Within SevenNet-l3i5 (machine-learned potential), hexagonal TeZn (space group P6₃mc, hexagonal) is found to have an atomic volume of 29.6 Å3/atom. Experiment gives TeZn (F-43m) a volume of 28.08 Å³/atom (diffraction).
cubic AlCo (space group P2₁3, cubic) (+3% biaxial strain in the (111) plane) was studied in PET-MAD-S 1.6 (machine-learned potential), where its atomic volume equals 12.3 Å3/atom.
Within PBE+D3(BJ), demicheleite-(Cl) (BiClS) (space group Pnma, orthorhombic) is found to have an atomic volume of 25.2 Å3/atom. As measured, it has a volume of 25.79 Å³/atom (diffraction).
Within MACE-MPA-0 (machine-learned potential), rhombohedral Li₂MoO₆Re (space group R-3, rhombohedral) is found to have an elastic tensor component C44 of 82.76 GPa.
Within GGA-PBEsol, tetragonal CHfN₂Ti₂ (space group I4mm, tetragonal) (+2.4% biaxial strain in the (001) plane) is found to have an atomic volume of 10.7 Å3/atom.
C2Si (space group P3m1) was studied in GGA-PBE, where its crystallographic density D_x equals 3.206 g/cm³, its nearest-neighbor distance averaged over all atoms equals 1.703 Å, its length of lattice vector a equals 2.718 Å, its c-axis length equals 16.88 Å and its C-site bond length averaged over the 4 nearest neighbours equals 1.676 Å.
rhombohedral SSeW (space group R3m, rhombohedral) was studied in LDA (remark: doubtful: it includes the strain energy of another functional's geometry), where its E_f equals -0.81 eV atom⁻¹.
tetragonal B₂CLuNi₂ (space group I4/mmm, tetragonal) (+1% biaxial strain in the (110) plane, other dimensions held) was studied in GGA-PBE, where its nearest-neighbor distance averaged over all atoms equals 1.859 Å, its shortest C–neighbor distance in the first coordination shell equals 1.499 Å and its maximum distance from C to its first-shell neighbors equals 1.499 Å.